vdW-DF3-opt2 run on gallium nitride in P4₂/mnm finished: cell volume per atom = 12 Å³ per atom [observed: GaN (P63mc): volume = 11.52 Å³/atom (diffraction)]
r²SCAN run on In₃AlNP₃ in Cm finished: cell volume per atom = 21 Å³ per atom
WC run on GaAlFe₄Zr₄ in C2/m finished: D(E) averaged from about 0.4 eV below to about 0.4 eV above EF = 0.932 states/eV per atom
HSE06 run on LiTa₂ in P2₁/m finished: cell volume per atom = 18 Å³ per atom
GGA-PBEsol run on Mg3N2 in R-3c finished: cell volume per atom = 12 Å³ per atom
GGA-PBEsol run on Ca₃PCl₃ in Cmmm finished: cell volume per atom = 25 Å³ per atom [observed: Ca3PCl3 (Pm-3m): volume = 26.22 Å³/atom (diffraction)]
r2SCAN+D3(BJ) run on SnGa₂MgO₆ in P-3m1 (remark: doubtful: two programs disagree under rVV10) finished: hole effective mass mh* harmonically averaged over directions = 1.318 m0
PET-MAD-S 1.6 (machine-learned potential) run on Hg₂ZnTe₃ in I-4m2 finished: G_VRH = 15.58 GPa, E_VRH = 41.59 GPa, C11 = 65.78 GPa, C12 = 22.34 GPa, C13 = 36.40 GPa, C33 = 56.49 GPa
LAK run on In₂Ag in Fm-3m finished: D(E) averaged from about 0.2 eV below to about 0.2 eV above EF = 0.381 states/eV per atom, ⟨vF⟩ = 12.47 10⁵ m/s
HSE06 run on Ti₂SrKO₆ in P4/mmm finished: lowest optical-branch frequency at the BZ center (negative for an imaginary mode) = -90.11 cm-1
r²SCAN run on SrYB2O6 in R-3 (remark: without LO-TO splitting) finished: top zone-centre optical mode = 1243 cm-1
HISS run on AgZn₂B in R3m finished: computed band gap = 0.0 eV
HSEsol run on Rh₂SrB₂N in I4/mmm finished: compression modulus = 202 GPa
GGA-PBEsol run on Sn₃Rh₂IrMn₃Ti₃ in Imm2 finished: formation energy per atom = -0.5 eV atom⁻¹
SevenNet-l3i5 (machine-learned potential) run on AlGaB₃N₅ in R3m, (0001) biaxial strain, ε = +1.5% finished: cell volume per atom = 8 Å³ per atom
GGA-PBEsol run on cubic Ti₂MgO₄ finished: cell volume per atom = 11 Å³ per atom
rVV10 run on Tl₃Ca₃SeS₂Cl₃ in Cm, under uniaxial strain of -2% in the [100] direction finished: computed lowest direct band-gap energy E_dir = 2.613 eV
MACE-MPA-0 (machine-learned potential) run on HgAgLiSiSe₃Te in P1 finished: formation energy per atom = -0.4 eV atom⁻¹
PET-OMAD-S (machine-learned potential) run on Cd3SSe2 in P3m1 finished: cell volume per atom = 27 Å³ per atom
GGA-PBEsol run on Zn₂Cd₄Se₅Te in P3m1 finished: C44 = 14.26 GPa, ν (Hill average) = 0.357, vL (polycrystal) = 3.616 km s⁻¹, polycrystalline transverse sound velocity = 1.703 km s⁻¹, Debye temperature derived from elastic moduli = 190.0 K
r²SCAN run on strontium zirconate in R-3c finished: lowest optical-branch frequency at the BZ center (negative for an imaginary mode) = -39.94 cm-1, relative permittivity εr (electronic contribution, averaged over directions) = 4.239, n∞ (orientational average) = 2.059, ne − no = -0.029
r²SCAN run on AuAg₃S₂ in R32 finished: me* = 0.51 m0
evGW0@r2SCAN run on silica in C2, (010) biaxial strain, ε = -1.6% finished: computed band gap = 9.3 eV [observed: unstrained SiO2 (amorphous, fused silica): band gap = 9.0 eV (298 K)]
HSE06 run on SnTi₃O₈ in P-43m, at the lattice parameters of Zr₃SnO₈ finished: computed band gap = 3.4 eV